Computed values

[HISS] Nb2O5 (P-1, triclinic), Ru_Nb defect, 1 of 8 replaced: calculated maximum gap around the Fermi energy = 3.372 eV, calculated ε(lowest unoccupied) − ε(highest occupied) = 3.372 eV, total magnetization of the cell = 3 μ_B, largest on-site spin moment = 1.534 μ_B [measured: Nb2O5 (phase not stated): band gap 3.4 eV (n-type)]
[HSEsol] FrCdCl3 (P63/mmc), Se substituting for Cl, 1 in 18: calculated maximum gap around the Fermi energy = 2.393 eV, calculated ε(lowest unoccupied) − ε(highest occupied) = 1.603 eV, total magnetization of the cell = 1 μ_B, largest on-site spin moment = 0.537 μ_B
[PBEsol] rock-salt BrK, neutral Vac_Br defect, 54 atoms/cell: calculated maximum gap around the Fermi energy = 3.703 eV, calculated ε(lowest unoccupied) − ε(highest occupied) = 0.239 eV [measured: undoped BrK (Fm-3m): band gap 7.4 eV]
[MS0] BaLiO4P (Cc, monoclinic), As_P defect, 1 of 6 replaced: calculated maximum gap around the Fermi energy = 5.128 eV, calculated ε(lowest unoccupied) − ε(highest occupied) = 5.128 eV
[HSE06] Rb2NaCuF6 (Fm-3m): calculated maximum gap around the Fermi energy = 5.018 eV, calculated ε(lowest unoccupied) − ε(highest occupied) = 3.897 eV, largest on-site spin moment = 1.212 μ_B
[r²SCAN0] BaSiSe3 (C2/m): calculated maximum gap around the Fermi energy = 4.037 eV, calculated ε(lowest unoccupied) − ε(highest occupied) = 4.037 eV
[HSE06] GaIn4P3Sb2 (I-4m2, tetragonal), neutral Vac_Sb defect, 30 atoms/cell: calculated maximum gap around the Fermi energy = 0.742 eV, calculated ε(lowest unoccupied) − ε(highest occupied) = 0.000 eV
[evGW@r²SCAN] Ag2CdS2Se2Si (C2, monoclinic), Te_Se defect, 1 of 8 replaced: calculated maximum gap around the Fermi energy = 1.496 eV, calculated ε(lowest unoccupied) − ε(highest occupied) = 1.496 eV
[HSE06] ordered Sn0.25Ge0.625Si0.125 (Pmm2, orthorhombic): calculated maximum gap around the Fermi energy = 0.211 eV, calculated ε(lowest unoccupied) − ε(highest occupied) = 0.211 eV
[DD-RSH-CAM] As3Mg2PSi2 (C2, monoclinic), Ge_P defect, 1 of 4 replaced (remark: doubtful): calculated maximum gap around the Fermi energy = 0.920 eV
[r²SCAN+rVV10] H4La2Po (R-3m, rhombohedral): calculated maximum gap around the Fermi energy = 1.840 eV, calculated ε(lowest unoccupied) − ε(highest occupied) = 1.840 eV
[HSE12] Cl6InTiTl2 (R-3, rhombohedral) (remark: doubtful): calculated maximum gap around the Fermi energy = 3.307 eV